Simulation summary

## BeCd2ZnS4 (R3m), (11-20) surface, 3.8 Å film
PBEsol results
calculated lowest direct bandgap: 2.658 eV

## CaMg₂AsSb (P3m1), (11-20) surface plane, 9.0 Å thick
HSEsol results
calculated lowest direct bandgap: 1.694 eV

## Tl₂SeBr₆ (I4/m), (101) surface plane, 11.8 Å thick
HSE06 results
calculated lowest direct bandgap: 2.936 eV

## CdInSbSe (R3m), (11-20) surface plane, 6.7 Å thick
HSE06 results
calculated lowest direct bandgap: 1.686 eV

## CsSnBi (P6₃mc), (10-10) surface plane, 4.0 Å thick
HSE06 results
calculated lowest direct bandgap: 0.688 eV

## Cs₂CuAuI₆ (I4/mmm), (100) surface plane, 4.0 Å thick
HSE06 results
calculated lowest direct bandgap: 1.182 eV

## strontium arsenide (Sr₃As₂) (Immm), (010) surface plane, 6.0 Å thick
LDA results
calculated lowest direct bandgap: 0.982 eV

## ordered AlP₀.₄As₀.₂Sb₀.₄ (R3m), (11-20) surface plane, 8.2 Å thick
LDA results
calculated lowest direct bandgap: 1.159 eV

## Ba2YNbO6 (Fm-3m), (110) surface, 5.9 Å film
HSE06@PBE results
calculated lowest direct bandgap: 3.725 eV
lab value: bulk Ba2YNbO6 (Fm-3m): band gap 3.8 eV (powder, diffuse reflectance)

## orthorhombic TlO4Cl (Pnma), (001) surface, 7.5 Å film
HSEsol+SOC results
calculated lowest direct bandgap: 5.987 eV

## BaAgI₃ (C2/m)
HSE06 results
calculated lowest direct bandgap: 3.722 eV
directionally averaged hole effective mass (harmonic mean): 0.656 m_0

## RbGaSbH (P3m1), (11-20) surface plane, 8.7 Å thick
HISS results
calculated lowest direct bandgap: 2.383 eV

## RhAsS (Pca21), (010) surface, 11.5 Å film
LDA results
calculated lowest direct bandgap: 0.265 eV

## Ba₃Mg₂As₄ (C2/m), (010) surface plane, 4.5 Å thick
r2SCAN results
calculated lowest direct bandgap: 0.860 eV

## Sc₄GeO₈ (C2/m), (100) surface plane, 10.1 Å thick
HSEsol results
calculated lowest direct bandgap: 5.700 eV

## ordered W₀.₅Mo₀.₅S₁.₅Se₀.₅ (P2/m), 2D slab, 2-layer-thick film
HSE06+D3 results
calculated lowest direct bandgap: 2.072 eV
directionally averaged hole effective mass (harmonic mean): 1.380 m_0

## CsGaCl₃ (P-1), (010) surface plane, 19.9 Å thick
HISS+SOC results
calculated lowest direct bandgap: 5.558 eV

## ordered Cd₀.₈Hg₀.₂Te (Cm)
WC results
calculated lowest direct bandgap: 0.349 eV
lab value: Cd0.8Hg0.2Te (alloy, F-43m): band gap 1.05 eV (300 K, optical transmission)

## ordered In₀.₅GaAl₀.₅O₃ (C2/c), (001) surface plane, 10.4 Å thick
sX-LDA results
calculated lowest direct bandgap: 3.047 eV

## BaSrCdPBi (Cmc2₁)
HSE06 results
calculated lowest direct bandgap: 0.565 eV

## BeHgZnTe₃ (Imm2), (010) surface plane, 6.4 Å thick
LDA results
calculated lowest direct bandgap: 1.164 eV

## In2GaP2Sb (I-4m2), (100) surface, 8.4 Å film
HISS results
calculated lowest direct bandgap: 1.376 eV

## ordered Ga₀.₆Al₀.₄P (Imm2), (100) surface plane, 5.8 Å thick
HISS results
calculated lowest direct bandgap: 1.645 eV

## SbAsO₃ (P2₁/c), 2D slab, 1-layer slab
r²SCAN+D3(BJ) results
calculated lowest direct bandgap: 4.630 eV